DFT results

1. orthorhombic K3SbS4: HSE calculated bandgap energy 3.40 eV
2. trigonal In2Ga4O9 (space group P-3c1): HSE calculated bandgap energy 3.68 eV
3. tetragonal Ti2Fe2Os2AlSb (space group P-4m2): HSE calculated bandgap energy 1.44 eV
4. tetragonal BaO3 (space group P-42_1m): HSE calculated bandgap energy 4.29 eV
5. tetragonal Zn8Be8Ge15RuN32 (space group P-4): B3LYP calculated bandgap energy 2.93 eV
6. SnTe (space group P213): HSE calculated bandgap energy 1.24 eV [observed: SnTe (rock salt, Fm-3m): band gap = 0.18 eV]
7. rhombohedral CaSi(BO3)2 (space group R-3): r²SCAN calculated bandgap energy 6.73 eV
8. SrMgTe2 (space group P2/m): DD-r2SCANH with spin-orbit coupling calculated bandgap energy 2.99 eV
9. tetragonal CaY2Co2Si3O12 (space group I4_1/acd): r2SCANh calculated bandgap energy 3.53 eV
10. hexagonal Ag3As2O6 (space group P6_3/mcm): r²SCAN calculated bandgap energy 0.00 eV
11. monoclinic Cd2Be3Se4S (space group P2_1): r2SCAN+rVV10 calculated bandgap energy 2.82 eV
12. ilmenite NaSbO3 (space group R-3): HSE calculated bandgap energy 4.40 eV [observed: band gap = 3.6 eV (ilmenite)]
13. rhombohedral Li2SiTeO6 (space group R3): HSE calculated bandgap energy 5.59 eV
14. orthorhombic CsCeZnS3 (space group Cmcm): HSE calculated bandgap energy 3.38 eV
15. triclinic Ba24In15SbP32 (space group P1): HSEsol calculated bandgap energy 1.50 eV
16. tetragonal Ni2Rh2Ga3Sn2 (space group P4/nmm): r²SCAN calculated bandgap energy 0.00 eV
17. BiTiRuO6 (space group P312): HSE calculated bandgap energy 1.46 eV
18. AlB2-type YB2: r2SCAN+rVV10 calculated bandgap energy 0.00 eV [observed: band gap = 0 eV (metallic, no gap)]
19. 2H epsilon-GaSe: HSE calculated bandgap energy 1.85 eV [observed: band gap = 2.1 eV (layered bulk, photoluminescence)]
20. HfZrO2S2 (space group Pmma): HSE calculated bandgap energy 1.77 eV
21. rhombohedral K2Y3BO4N2 (space group R-3m): r²SCAN calculated bandgap energy 3.58 eV
22. monoclinic CuVMoS4 (space group P2_1/c): HSE calculated bandgap energy 0.85 eV
23. monoclinic Mg6V11TcO36 (space group Cm): HSE calculated bandgap energy 2.02 eV
24. rhombohedral CuAuAl2O4 (space group R-3m): HSE calculated bandgap energy 2.24 eV